Calculated properties

According to MACE-MPA-0 (machine-learned potential), L12 Zr<sub>3</sub>Al has a bulk modulus K of 113 GPa.

According to HSE06@PBE, a sheet of InGaSSe (+4.8% uniaxial strain in its plane, at right angles to a shortest lattice vector, other dimensions held) has a computed band gap of 1.79 eV.

According to HSE06, Ge2TeSe (Pmc21) (+2.4% biaxial strain in the (001) plane) has a computed minimum vertical band gap of 1.124 eV.

At the AM05 level, SnGe (P3m1, no. 156) ((0001)-plane biaxial strain: +2.4%, cell clamped out of plane) shows an average DOS within approximately ±0.2 eV of the Fermi level of 0.085 states/eV per atom.

According to PBEsol, CaZnSeTe (R3m, no. 160) has an elastic stiffness c11 of 54.22 GPa, an elastic stiffness c12 of 30.49 GPa, an elastic stiffness c13 of 29.61 GPa, an elastic stiffness c33 of 67.14 GPa and an elastic stiffness c44 of -2.22 GPa.

According to PBE+D3(BJ), TaMoSSe<sub>3</sub> (P3m1, no. 156) (biaxially strained by -1% in the (0001) plane) has an average volume per atom of 19.6 A^3/atom.

According to LDA, VS2 (P-3m1) (+1.2% biaxial strain in the (0001) plane) (remark: without LO-TO splitting) has a highest optical phonon frequency at Γ of 442 cm^-1. In the lab, unstrained VS2 (P-3m1) shows a highest zone-centre phonon of 390 cm⁻¹ (powder, 5 K, far-infrared absorption in a CsI pellet).

According to r²SCAN, VCoB<sub>2</sub> (I-4m2, no. 119) has an average volume per atom of 8.3 A^3/atom.

At the LDA level, cubic K2PtBr6 (Fm-3m) shows a computed band gap of 0.92 eV.

At the PBE level, Pb<sub>2</sub>TiRuO<sub>6</sub> (I4/m, no. 87) shows an average volume per atom of 12.5 A^3/atom.

At the PBE level, KLuSeTe (Pmm2, no. 25) shows a density of 4.100 g/cm^3, a mean distance to the closest neighbouring atom of 2.890 Å, a lattice parameter a of 4.488 Å, a b of 4.737 Å, a unit cell dimension c of 8.012 Å and an average of the 4 shortest interatomic distances from the K site of 3.342 Å.

At the SCAN level, Y2Ga3Al3N8 (Pm) (remark: doubtful: it includes the strain energy of another functional's geometry) shows an enthalpy of formation of -1.14 eV per atom.